Simulation summary

At the r2SCAN meta-GGA level, C<sub>2</sub>NZr<sub>6</sub> [P-31m] shows a calculated band-gap energy of 0.0 eV. According to HSE06 hybrid DFT, Ca2B8O13(OH)2 [P-1] has a calculated band-gap energy of 7.4 eV. At the HSE06 hybrid DFT level, Bi<sub>3</sub>PSe<sub>3</sub> [P2<sub>1</sub>/m] shows a calculated band-gap energy of 0.8 eV. According to r2SCAN meta-GGA, Ti2Ni2SnSb [R3m] has a calculated band-gap energy of 0.0 eV. According to r2SCAN+rVV10, PmS<sub>6</sub>Sm<sub>2</sub>Tl<sub>3</sub> [C2/m] (remark: 4f levels left out) has a calculated band-gap energy of 1.8 eV. At the HSE06 hybrid DFT level, GdCrBr6 [C2] shows a calculated band-gap energy of 3.0 eV. According to HSE06 hybrid DFT, GeMn<sub>3</sub>S<sub>7</sub> [P1] has a calculated band-gap energy of 0.9 eV. According to HSE06 hybrid DFT, C<sub>3</sub>H<sub>9</sub>Cl<sub>3</sub>MnN<sub>2</sub>O<sub>2</sub> [Pca2<sub>1</sub>] has a calculated band-gap energy of 5.2 eV. At the HSE06 hybrid DFT level, BaIrLa<sub>2</sub>O<sub>8</sub> [P2/m] shows a calculated band-gap energy of 2.0 eV. According to HSE06 hybrid DFT, KO<sub>6</sub>TaTe [P-31c] has a calculated band-gap energy of 4.1 eV. According to HSE06 hybrid DFT, BaF<sub>7</sub>GaZn [P2<sub>1</sub>/c] has a calculated band-gap energy of 7.4 eV. According to r2SCAN+rVV10, IrMnSe<sub>4</sub> [P2/m] has a calculated band-gap energy of 0.0 eV. At the r2SCAN meta-GGA level, Au<sub>6</sub>Ga<sub>2</sub>Sn [C2/m] shows a calculated band-gap energy of 0.0 eV. According to r2SCAN meta-GGA, AuBiLi<sub>2</sub> [F-43m] has a calculated band-gap energy of 0.0 eV. At the r2SCAN+rVV10 level, BrTe<sub>2</sub>Tl<sub>5</sub> [I4/mcm] shows a calculated band-gap energy of 0.2 eV. According to r2SCAN meta-GGA, tantalum diantimonide (TaSb<sub>2</sub>) [C2/m] has a calculated band-gap energy of 0.0 eV. Experiment gives it a band gap of 0 eV (a metal, no gap). At the HSE06 hybrid DFT level, Zn2BiKCl8 [R-3, No. 148] shows a calculated band-gap energy of 4.5 eV. At the HSE06 hybrid DFT level, BrCl<sub>3</sub>CuTl<sub>2</sub> [Immm] shows a calculated band-gap energy of 0.2 eV. According to HSE06 hybrid DFT, rock-salt MnN [Fm-3m] has a calculated band-gap energy of 0.0 eV. According to r2SCAN meta-GGA, NNb<sub>2</sub>O<sub>5</sub>Sr<sub>2</sub> [P4/mmm] has a calculated band-gap energy of 0.0 eV. According to HSE06 hybrid DFT, Ba<sub>5</sub>Cr<sub>5</sub>O<sub>14</sub> [C2/m] has a calculated band-gap energy of 1.9 eV. At the HSE06 hybrid DFT level, PtRh<sub>2</sub>Ru [R-3m] shows a calculated band-gap energy of 0.0 eV. At the HSE06 hybrid DFT level, CrHf<sub>2</sub>Li<sub>2</sub>S<sub>6</sub> [C2/m] shows a calculated band-gap energy of 1.2 eV. At the HSE06 hybrid DFT level, AgCl<sub>4</sub>FeNa [I2<sub>1</sub>2<sub>1</sub>2<sub>1</sub>] shows a calculated band-gap energy of 3.5 eV.